DFT results

Ga4AlPAs4 (Cm) was studied in DFT (PBEsol), where its cell volume per atom equals 22.2 A^3/atom.
cubic InP (No. 216) was studied in DFT (r2SCAN), where its cell volume per atom equals 25.7 A^3/atom. As measured, InP (F-43m) has a volume of 25.41 Å³/atom (diffraction).
Within WC, PdMg (No. 123) (remark: without LO-TO splitting) is found to have a maximum zone-center phonon frequency (no LO-TO splitting) of 256 cm^-1.
IrAu (No. 221) was studied in SevenNet-0 (machine-learned potential), where its formation energy per atom equals 0.48 eV per atom.
NaLiTa2O4 (P-3m1) (+1.6% biaxial strain in the (0001) plane, other dimensions held) was studied in DFT (PBE), where its theoretical smallest valence-to-conduction band gap at the same k-point equals 1.243 eV.
Within DFT (r2SCAN), antifluorite Li2Te is found to have a cell volume per atom of 22.9 A^3/atom. In experiments on it, the volume is 22.93 Å³/atom (diffraction).
Within DFT (PBEsol), Al3GaAs4 (No. 215) (remark: doubtful) is found to have a static dielectric constant κ of 12.6.
Within MACE-MPA-0 (machine-learned potential), cubic BaZrO3 (Pm-3m) is found to have an aggregate compressional wave velocity V_P of 6.653 km s⁻¹, a polycrystalline shear wave velocity of 3.788 km s⁻¹ and an elastic Debye temperature θ_D of 503.6 K. Experimentally, it has a Debye temperature of 544 K (from elastic constants, ultrasonic pulse echo).
Within MACE-MPA-0 (machine-learned potential), TaMoN2 (No. 123) (remark: without LO-TO splitting) is found to have a maximum zone-center phonon frequency (no LO-TO splitting) of 325 cm^-1.
Within DFT (PBEsol), In2NBr (No. 160) (external pressure of 4 GPa) is found to have a unit-cell parameter a of 3.501 Å, a lattice constant c of 23.84 Å, a ρ of 6.371 g/cm3, a mean nearest-neighbor separation of 2.474 Å, a shortest Br–neighbor distance in the first coordination shell of 2.716 Å and a largest Br–ligand distance in the first coordination shell of 2.977 Å.
Within DFT (PBEsol), antiferrodistortive SrTiO3 (+1.5% uniaxial strain parallel to [001]) is found to have a conduction-band effective mass of 0.62 m₀. When unstrained SrTiO3 (I4/mcm) is measured, the electron mass is 1.5 m_e (single crystal, quantum oscillations).
Within SCAN, GaAlNAs (Pmm2) is found to have an electronic DOS in a window of about ±0.2 eV centered on the Fermi energy of 0.125 states/eV per atom.
MnCoNi6 (No. 123) was studied in DFT (r2SCAN), where its electronic DOS in a window of about ±0.2 eV centered on the Fermi energy equals 0.872 states/eV per atom, its degree of spin polarisation around E_F equals -62.93 % and its max. atomic spin moment m_s equals 3.629 μ_B.
K2MnPI (No. 46) was studied in MACE-MPA-0 (machine-learned potential) (remark: not the ground state), where its cell volume per atom equals 33.2 A^3/atom.
CuAlSiSe4 (No. 82) was studied in PET-OMat-S (machine-learned potential), where its lowest zone-center optical phonon frequency (negative if imaginary) equals 71.93 cm^-1.
Within DFT (PBE), CrMn2Sn (No. 225) (remark: doubtful) is found to have a formation energy per atom of 0.21 eV per atom.
Within DFT (PBE), Ba2MgBr6 (P-3m1) is found to have a conduction-band effective mass of 0.43 m₀.
Within MACE-MPA-0 (machine-learned potential), TiCrC2 (No. 123) (remark: not the ground state) is found to have a formation energy per atom of -0.40 eV per atom.
Within r2SCAN+rVV10, Mg2SnGeO6 (No. 146) (uniaxial ε_[11-20] = +2%, ε_⊥ = 0) is found to have a conduction-band effective mass of 0.31 m₀.
Within r2SCAN+D3(BJ), W3NbS4Te4 (No. 6) (+2.4% equibiaxial strain in (010)) is found to have a largest Nb–ligand distance in the first coordination shell of 2.428 Å and a strain perpendicular to the (010) plane of -1.478 %.
A two-dimensional (2D) nanosheet of Y2CNIBr was studied in DFT (PBEsol), where its mean nearest-neighbor separation equals 2.176 Å, its vertical distance between the top and bottom atoms equals 6.588 Å, its unit-cell parameter a equals 3.736 Å, its b-axis lattice constant equals 7.178 Å and its avg. 1NN shell distance (Y site) equals 2.466 Å.
Sb2FeAlO6 (No. 12) was studied in DFT (PBE) (remark: doubtful: it includes the strain energy of another functional's geometry), where its formation energy per atom equals -1.41 eV per atom.
Within non-SCC DFTB+LJ (tight binding), a two-dimensional (2D) nanosheet of MoS2 (both in-plane lattice constants changed by +1.2%) is found to have a ΔE vs. the undeformed cell of 5.849 meV/atom and an average in-plane stress σ_2D (+ tensile, − compressive) of 2.483 N/m.
Within DFT (PBEsol), Ag5CuSn2 (No. 11) is found to have a shortest Ag–neighbor distance in the first coordination shell of 2.829 Å and a largest Ag–ligand distance in the first coordination shell of 3.056 Å.
MgAl2O4 spinel (No. 227) was studied in HSE06@PBE, where its theoretical smallest valence-to-conduction band gap at the same k-point equals 7.078 eV.
LaTiO2S (P4/mmm) (at 8 GPa) was studied in DFT (PBE), where its unit-cell parameter a equals 3.944 Å, its lattice constant c equals 4.668 Å, its ρ equals 5.735 g/cm3, its mean nearest-neighbor separation equals 2.208 Å, its shortest Ti–neighbor distance in the first coordination shell equals 1.972 Å and its largest Ti–ligand distance in the first coordination shell equals 1.972 Å.
PdTeSe (P21/c) (+1.6% uniaxial strain along [001]) was studied in DFT (PBEsol), where its electronic DOS in a window of about ±0.4 eV centered on the Fermi energy equals 0.576 states/eV per atom.
ZrPt3Si2Ge2 (Pm) was studied in DFT (r2SCAN), where its cell volume per atom equals 17.0 A^3/atom.
Within DFT (PBE), MnFe4 (No. 139) (remark: doubtful) is found to have a cell volume per atom of 11.3 A^3/atom.
Ga4AlP5 (No. 160) (-2.25% biaxial strain parallel to (0001), zero out-of-plane strain) was studied in PET-OMat-S (machine-learned potential), where its ΔE vs. the undeformed cell equals 13.43 meV/atom and its average in-plane normal stress (+ tensile, − compressive) equals -4.824 GPa.
Within DFT (r2SCAN), MgCdSn2O6 (No. 146) (+1.5% uniaxial strain parallel to [0001]) is found to have a directional harmonic mean hole mass ⟨1/m_h*⟩⁻¹ of 2.216 m₀, a ΔE vs. the undeformed cell of 1.222 meV/atom and an axial stress under uniaxial loading (tensile positive) of 2.461 GPa.
Within DFT (r2SCAN), perovskite RbMnF3 (Pm-3m) is found to have a max. atomic spin moment m_s of 4.576 μ_B.